| Compound | Space group | System | observed | Method | Result |
|---|---|---|---|---|---|
| ordered In0.25Ga0.5Al0.25Sb | Pmm2 | at 4 GPa | - | DFT (r2SCAN) | lattice parameter a 4.318 Å; cell parameter along the b axis 4.323 Å; unit cell dimension c 12.23 Å; mass density 5.589 g/cm³; mean nearest-neighbour (NN) spacing 2.629 Å; d_min(Ga–first shell) 2.608 Å |
| Ta3Nb3AsP5 | Cm | -2.4% uniaxial strain along [001] | - | DFT-PBEsol | lattice parameter a 11.87 Å; cell parameter along the b axis 3.369 Å; unit cell dimension c 9.761 Å; mass density 9.300 g/cm³; mean nearest-neighbour (NN) spacing 2.508 Å; d_min(Nb–first shell) 2.485 Å |
| C54 titanium disilicide | - | +1% uniaxial strain along [001] | TiSi2 (Fddd): a = 4.8, b = 8.268, c = 8.552 Å (diffraction, on the paper's own axes); unstrained TiSi2 (C54, Fddd): density 4.12 g/cm³ (calculated from lattice constants, X-ray) | DFT-PBEsol | lattice parameter a 4.757 Å; cell parameter along the b axis 8.188 Å; unit cell dimension c 8.593 Å; mass density 4.129 g/cm³; mean nearest-neighbour (NN) spacing 2.542 Å; d_min(Ti–first shell) 2.556 Å |
| Li3Al2Sb2 | C2/m | - | - | DFT-PBEsol | lattice parameter a 14.27 Å; cell parameter along the b axis 4.011 Å; mass density 3.644 g/cm³; mean nearest-neighbour (NN) spacing 2.697 Å; lattice parameter β (conventional cell) 111.8 degrees |
| Zr4CoSb | P4/mcc | - | - | DFT-PBE | lattice parameter a 6.623 Å; unit cell dimension c 5.715 Å |
| MnFePd3Ni3 | Amm2 | +3% biaxial strain in the (001) plane | - | DFT-PBEsol | lattice parameter a 3.792 Å; cell parameter along the b axis 7.668 Å; unit cell dimension c 7.051 Å; mass density 9.819 g/cm³; mean nearest-neighbour (NN) spacing 2.546 Å; d_min(Ni–first shell) 2.530 Å |
| Hf3TiCN3 | P4mm | -1% biaxial strain in the (110) plane | - | DFT (r2SCAN) | lattice parameter a 3.171 Å; unit cell dimension c 8.876 Å; mass density 11.86 g/cm³; mean nearest-neighbour (NN) spacing 2.164 Å; d_min(C–first shell) 2.132 Å; distance from carbon to the furthest atom in its first coordination sphere 2.258 Å |
| YF3 | Pnma | +4.5% biaxial strain in the (001) plane | YF3 (orthorhombic beta-YF3 type, Pnma): a = 6.367, b = 6.858, c = 4.393 Å (293 K, Pnma setting, X-ray diffraction, on the paper's own axes); unstrained YF3 (orthorhombic YF3 type, Pnma): density 5.069 g/cm³ (X-ray density, X-ray diffraction) | DFT-PBE | lattice parameter a 6.472 Å; cell parameter along the b axis 7.233 Å; unit cell dimension c 4.357 Å; mass density 4.752 g/cm³; mean nearest-neighbour (NN) spacing 2.300 Å; d_min(Y–first shell) 2.280 Å |
| PtCu5Sn6 | C2/m | - | - | DFT-PBEsol | lattice parameter a 12.43 Å; cell parameter along the b axis 4.119 Å; unit cell dimension c 8.719 Å; mass density 9.117 g/cm³; mean nearest-neighbour (NN) spacing 2.582 Å; lattice parameter β (conventional cell) 90.42 degrees |
| ZrTa3Si4 | Pmm2 | at 8 GPa | - | DFT (LDA) | lattice parameter a 3.550 Å; cell parameter along the b axis 7.456 Å; unit cell dimension c 4.543 Å; mass density 10.31 g/cm³; mean nearest-neighbour (NN) spacing 2.564 Å; d_min(Si–first shell) 2.545 Å |
| HfZr2O6 | P-3m1 | - | - | DFT-PBEsol | lattice parameter a 3.569 Å; unit cell dimension c 8.743 Å; mass density 7.867 g/cm³; mean nearest-neighbour (NN) spacing 2.179 Å |
| Cs2AgTaS4 | Fddd | - | a = 5.976, b = 14.098, c = 24.61 Å (diffraction, on the paper's own axes) | DFT-PBEsol | lattice parameter a 5.876 Å; cell parameter along the b axis 14.07 Å; unit cell dimension c 24.40 Å; mass density 4.496 g/cm³; mean nearest-neighbour (NN) spacing 2.627 Å; d_min(Ta–first shell) 2.289 Å |
| CoPt2NiAl4 | Amm2 | - | - | DFT-PBEsol | lattice parameter a 4.267 Å; cell parameter along the b axis 5.614 Å; unit cell dimension c 8.697 Å; mass density 9.815 g/cm³; mean nearest-neighbour (NN) spacing 2.510 Å; d_min(Al–first shell) 2.494 Å |
| ZrMoN2 | P-6m2 | -0.5% biaxial strain in the (0001) plane | - | DFT-PBEsol | lattice parameter a 3.605 Å; unit cell dimension c 4.429 Å; mass density 7.167 g/cm³; mean nearest-neighbour (NN) spacing 2.081 Å; d_min(N–first shell) 2.081 Å; distance from nitrogen to the furthest atom in its first coordination sphere 2.215 Å |
| Ni3PO4F3 | R3 | - | - | PBE+U | lattice parameter a 11.56 Å; unit cell dimension c 4.230 Å |
| HfMoN2 | Pnnm | +1% uniaxial strain along [010] | - | DFT-PBEsol | lattice parameter a 5.018 Å; cell parameter along the b axis 5.793 Å; unit cell dimension c 2.958 Å; mass density 11.68 g/cm³; mean nearest-neighbour (NN) spacing 2.222 Å; d_min(N–first shell) 2.220 Å |